Calculated properties

1. SiSn (P63mc): GFN1-xTB (tight binding) volume 27.5 Å³/atom
2. Sn3Ge3S2Te4 (Cm): AM05 volume 26.6 Å³/atom
3. calcite (CaCO3), +2.25% biaxial strain parallel to (10-10): DFT (r2SCAN) volume 12.6 Å³/atom; vs experimental value: unstrained CaCO3 (R-3c): volume = 12.27 Å³/atom (diffraction)
4. ordered LaSn0.5Si1.5Sb (Fmmm): DFT (PBEsol) volume 23.0 Å³/atom
5. GaScAg2Se4 (I-4): PET-MAD-S 1.6 (machine-learned potential) volume 26.3 Å³/atom
6. ordered In0.5Ga0.5P0.5As0.5 (P3m1), -0.8% biaxial strain parallel to (10-10): GFN1-xTB (tight binding) volume 24.2 Å³/atom
7. CaPbO2 (Pnma), 8 GPa: vdW-DF3-opt2 volume 15.3 Å³/atom
8. PCl3 (P63), 1 GPa: DFT (LDA) volume 23.7 Å³/atom